DFT results

Task: estimate the DFT-PBE result for wurtzite AlN [P63mc] (remark: without LO-TO splitting).
Answer: maximum zone-center phonon frequency (no LO-TO splitting) 707 cm⁻¹
In experiments on AlN (F-43m), the highest zone-centre phonon is 646 cm⁻¹ (film, infrared spectroscopic ellipsometry).

Q: What does DFT-PBEsol give for rock-salt ScSe [Fm-3m]?
A: The V/N is 19.8 A^3/atom.
Measurements on it find a volume of 20.09 Å³/atom (diffraction).

Task: estimate the DFT-PBE result for RuCS [Pmn21] ((100) in-plane biaxial strain of -1.2%).
Answer: distance from sulfur to the furthest atom in its first coordination sphere 1.756 Å and strain component in the direction normal to (100) 0.771 %

Task: estimate the DFT (LDA) result for Ge7C [P3m1] (remark: without LO-TO splitting).
Answer: maximum zone-center phonon frequency (no LO-TO splitting) 645 cm⁻¹

Q: What does DFT-PBEsol give for Zn2GaIn3O8 [R-3m]?
A: The E_f is -1.65 eV atom⁻¹.

Q: What does PET-OMat-S+D3(BJ) (machine-learned potential) give for MgZnO2 [Pmc21] (uniaxial ε_[100] = +2%, ε_⊥ = 0)?
A: The E(ε) − E(0) is 2.751 meV/atom and the axial stress under uniaxial loading (tensile positive) is 3.656 GPa.

Q: What does hybrid DFT (HSE06) give for a free-standing 2D crystal of CoC2N2S2 (in-plane ε_xx = ε_yy = +3%)?
A: The largest local spin magnetic moment μ_spin is 0.865 Bohr magnetons.

Q: What does MACE-MPA-0 (machine-learned potential) give for Pb2AlNbO6 [P4/mmm] (remark: without LO-TO splitting)?
A: The maximum zone-center phonon frequency (no LO-TO splitting) is 655 cm⁻¹.

Task: estimate the MACE-MPA-0 (machine-learned potential) result for TaNbO5 [Pmm2].
Answer: E_f -2.88 eV atom⁻¹

Task: estimate the DFT-PBEsol result for wurtzite InP [P63mc] (+2% biaxial strain in the (0001) plane).
Answer: calculated band gap 0.52 eV
In experiments on InP (P63mc), the band gap is 1.42 eV (nanostructure, 300 K, photoluminescence).

Q: What does DFT (r2SCAN) give for Zr2Cr2WRe [C2/m]?
A: The E_f is -0.09 eV atom⁻¹.

Task: estimate the HSE06@PBE result for InAl2PAs2 [Imm2] ((010) in-plane biaxial strain of +1.2%).
Answer: calculated band gap 1.86 eV

Q: What does HSE06@PBE give for InGaAl2PAs3 [Amm2]?
A: The calculated direct band gap is 1.226 eV.

Q: What does DFT (r2SCAN) give for Ba4Co2O7 [Cmce]?
A: The largest local spin magnetic moment μ_spin is 2.810 Bohr magnetons.

Task: estimate the DFT (LDA) result for Sr2HfRuO6 [P4/mbm] ((001) in-plane biaxial strain of -1%).
Answer: DOS near E_F (about ±0.4 eV) 0.340 states/eV per atom, E(ε) − E(0) 3.191 meV/atom and average of the two in-plane principal stresses (tension taken as positive) -4.116 GPa

Task: estimate the DFT-PBE result for Ba2SiN2Cl2 [C2/m] (lattice fixed to that of Sr2SiN2Cl2).
Answer: static k value 9.7

Q: What does PBE+D3 give for In2GaN2As [P3m1] (+2% uniaxial strain along [0001])?
A: The E(ε) − E(0) is 3.608 meV/atom and the axial stress under uniaxial loading (tensile positive) is 2.939 GPa.

Q: What does DFT (LDA) give for TaVSe5 [I4mm]?
A: The calculated band gap is 0.00 eV.

Task: estimate the DFT-PBEsol result for layered perovskite Sr2MoO4 [I4/mmm] (-3% biaxial strain in the (001) plane).
Answer: DOS near E_F (about ±0.2 eV) 0.247 states/eV per atom, E(ε) − E(0) 31.13 meV/atom and average of the two in-plane principal stresses (tension taken as positive) -12.68 GPa

Q: What does DFT-PBE give for In [C2/m]?
A: The DOS near E_F (about ±0.4 eV) is 0.488 states/eV per atom.

Q: What does DFT-PBE give for RbMnTe2 [I-4m2] ((100) in-plane biaxial strain of +3%)?
A: The DOS near E_F (about ±0.2 eV) is 0.440 states/eV per atom, the mean carrier speed at the Fermi energy is 3.593 10⁵ m/s, the DOS spin polarization near E_F is 99.90 %, the largest local spin magnetic moment μ_spin is 3.792 Bohr magnetons, the E(ε) − E(0) is 6.270 meV/atom and the average of the two in-plane principal stresses (tension taken as positive) is 1.075 GPa.

Task: estimate the DFT-PBEsol result for In4Al2N3As3 [Pmm2].
Answer: V/N 19.1 A^3/atom

Task: estimate the AM05 result for SrCaRu2O6 [Amm2] (+1.6% uniaxial strain along [001]).
Answer: DOS near E_F (about ±0.2 eV) 0.695 states/eV per atom

Task: estimate the DFT-PBEsol result for GeCSe4 [C2/m].
Answer: theoretical density 4.200 g cm⁻³, nearest-neighbor distance averaged over all atoms 2.040 Å, cell length a 11.61 Å, lattice constant b 6.301 Å, c lattice constant 8.677 Å and cell angle beta (conventional cell) 93.41 °

Q: What does DFT-PBE give for CoSb6Te2 [P-62m]?
A: The V/N is 27.3 A^3/atom.

Q: What does DFT-PBE give for SrPbTi2O6 [Cmcm]?
A: The V/N is 12.3 A^3/atom.

Q: What does PET-OMat-S (machine-learned potential) give for periclase (MgO)?
A: The Hill-averaged shear modulus G_H is 116.5 GPa, the polycrystalline Young's modulus (Hill) is 278.6 GPa, the ν_VRH is 0.196, the polycrystalline longitudinal sound velocity is 9.419 km/s, the aggregate shear-wave velocity V_S is 5.793 km/s and the Debye temperature from elastic constants is 894.3 K.
When it is measured, the shear modulus is 129 GPa (isotropic-solid value), the Young's modulus is 310 GPa (ceramic, 298 K), the Poisson's ratio is 0.175 (cubic, polycrystal, 293 K), the longitudinal speed of sound is 9.661 km/s, the transverse speed of sound is 6.05 km/s (Voigt-Reuss-Hill average of measured elastic constants) and the Debye temperature is 945 K (300 K, from elastic constants).

Q: What does DFT-PBEsol give for double perovskite MgLa2TiO6 (+0.8% axial strain in the [100] direction)?
A: The m_e* is 2.03 m_0.

Task: estimate the PBE+U result for SrAl2TiO6 [P4/mmm].
Answer: m_e* 0.97 m_0

Q: What does PBE+U give for Sr3RuFeO7 [I4mm]?
A: The E_f is -2.45 eV atom⁻¹.

Task: estimate the DFT-PBE result for Nb6GaSn [Pm-3].
Answer: E_f -0.16 eV atom⁻¹

Task: estimate the DFT-PBE result for NaBaHfBiO6 [F-43m].
Answer: E_f -2.22 eV atom⁻¹